- aluminum arsenide (AlAs), (110)-oriented film, ~14 Å thick, outermost As replaced by P: PBE electron affinity (EA) 4.49 eV
- L12 Fe3Ga (111), 8.4 Å thick: PBE work function 4.74 eV
- orthorhombic IrPtGeSi (Pmn21, no. 31): LDA (remark: doubtful: it includes the strain energy of another functional's geometry) E_form -0.57 eV/atom
- monoclinic lithium indium cobalt oxide (Li3In2CoO6) (C2/m, no. 12): r2SCAN E_form -1.84 eV/atom
- rhombohedral vanadium cobalt nickel silicide (VCoNiSi3) (R3m, no. 160): PBEsol volume 12.9 Å³/atom
- orthorhombic intermetallic IrPt2 (001) (Immm, no. 71), 8.3 Å thick: PBE mean nearest-neighbor separation 2.687 Å, vertical distance between the film's topmost and bottommost nuclei 6.715 Å, shortest interatomic distance d_min 2.683 Å
- C49 HfGe2: PBE volume 18.3 Å³/atom; vs experimental value: volume 18.03 Å³/atom (diffraction)
- monoclinic Ga3TeSe2 (Cm, no. 8), nanosheet, 2 monolayers: PBE+D3(BJ) electron affinity (EA) 3.96 eV
- trigonal ordered InSe0.75S0.25 (P3m1, no. 156), Si at the In position (site 3 of 4), site fraction 1/16: PBE+D3(BJ) (remark: doubtful: the moment doesn't fit the electron count, so bands are partly filled on this k-mesh) total magnetization of the cell 0.781 μ_B, maximum local spin moment 0.051 μ_B
- C54 TiSi2: LDA mean density of states in a window of roughly ±0.2 eV centred on E_F 0.372 states/eV per atom
- hexagonal ordered Hf0.5Ti0.5N (P-6m2, no. 187): PBE volume 10.7 Å³/atom
- rhombohedral ordered Cd0.8Zn0.2Te (R3m, no. 160): PBEsol lowest zone-center optical phonon frequency (negative if imaginary) 20.54 1/cm
- cubic cesium potassium tin chloride (CsKSnCl6) (F-43m, no. 216), (110) surface plane, 11.2 Å thick: HSE06@PBE ionisation energy 8.27 eV
- monoclinic intermetallic Ti3Co4Al5 (Pm, no. 6), neutral Al-on-Ti antisite defect (site 2 of 3), 24-atom host supercell, chemical potentials taken from the elemental phases: r2SCAN formation energy 0.69 eV
- monoclinic Mg2CdZnTeSO2 (Pm, no. 6): PBEsol E_form -1.26 eV/atom
- orthorhombic iron nickel silicide (FeNiSi2) (Pmn21, no. 31), (010) surface plane, 15.9 Å thick: PBEsol (remark: doubtful) work function 4.98 eV
- cubic niobium carbide (NbC) (F-43m, no. 216), (110) surface plane, 8.6 Å thick: PW91 (remark: doubtful: it includes the strain energy of another functional's geometry) surface energy σ 1.94 J/m^2; vs experimental value: NbC (Fm-3m): mean surface energy 2.35 J/m²
- InAlPAs (R3m), (11-20) surface, 6.2 Å film: PBEsol theoretical E_g^dir 0.505 eV
- CoCu3 (Pmmm), (110) surface, 8.1 Å film: BLYP magnetization M 0.39 μB/atom
- FeO (P42/mmc), (101) surface, 9.9 Å film: PBEsol (remark: not the ground state; doubtful: it includes the strain energy of another functional's geometry) surface energy σ 0.78 J/m^2
- cubic BaSnO3: PBEsol0 theoretical widest gap in the density of states around E_F 2.723 eV, theoretical gap between the highest occupied and lowest unoccupied levels 2.723 eV; vs experimental value: band gap 3.1 eV (perovskite)
- wurtzite AlSb (11-20), 6.5 Å thick: PBE+D3 theoretical E_g^dir 0.993 eV; vs experimental value: bulk AlSb (zincblende, F-43m): smallest direct gap 2.39 eV (at zone centre, extrapolated to 0 K)
- Ga3P2As (I-4m2), (100) surface, 5.8 Å film: HSE06@PBE theoretical band-gap energy 0.86 eV
- rhombohedral ordered LiTa0.5Nb0.5O3 (R3, no. 146), Ti at the Ta position, site fraction 1/4: PBEsol a 5.128 Å, unit-cell edge length c 13.78 Å, mean distance between the dopant and its 6 nearest neighbours 1.973 Å, per-atom volume change ΔV/V_0 -0.476 %
- orthorhombic ordered GaP0.8As0.2 (100) (Imm2, no. 44), 3.9 Å thick: LDA theoretical E_g^dir 1.772 eV; vs experimental value: GaP0.8As0.2 (alloy, F-43m): smallest direct gap 2.44 eV (polycrystal, 1e+17 carriers per cm³, 300 K, electroreflectance)
- FeB-type HfSi (Pnma), (001) surface, 5.2 Å film: PBEsol work function 4.37 eV
- trigonal Ga2NP (P3m1, no. 156): r2SCAN a 3.527 Å, unit-cell edge length c 11.59 Å
- trigonal ordered In0.375Ga0.625Te0.375Se0.625 (P3m1, no. 156), neutral Se-site vacancy (site 1 of 5), 48 atoms per supercell: PBE+D3(BJ) mean outward NN displacement Δr around the defect -0.074 Å, greatest distance moved by any host atom 0.919 Å
- orthorhombic ordered Sc0.75In0.125Al0.125N (Pmmm, no. 47), neutral Sc-site vacancy (site 3 of 3), 32 atoms per supercell: PBE maximum local spin moment 0.090 μ_B
- Al4GeO8 (C2/m): PBEsol E_form -2.82 eV/atom
- SrB6 (Pm-3m), (110) surface, 14.8 Å film: PBE (remark: doubtful: the cell isn't fully relaxed) surface energy σ 2.86 J/m^2
- monoclinic ordered In0.6Ga0.4As (Cm, no. 8), neutral As-site vacancy (next to 3 Ga and 1 In), 30 atoms per supercell: r2SCAN (remark: doubtful: the moment doesn't fit the electron count, so bands are partly filled on this k-mesh) total magnetization of the cell 0.557 μ_B, maximum local spin moment 0.051 μ_B